Compound  Space group  System  lab value  Functional  Cell volume per atom [A^3/atom]
AgLiF2  Cm, No. 8  -  -  SevenNet-0 (machine-learned potential)  12.5
NbZr4N5  R-3m, No. 166  -  -  r2SCAN  11.8
strontium titanium oxide (SrTiO3)  P63/mmc, No. 194  -  SrTiO3 (Pm-3m): volume 11.91 Å³/atom (diffraction)  rigid-ion Morse (force field)  12.6
SnGeSi6  P-42m, No. 111  external pressure of 1.5 GPa  -  SevenNet-0 (machine-learned potential)  21.7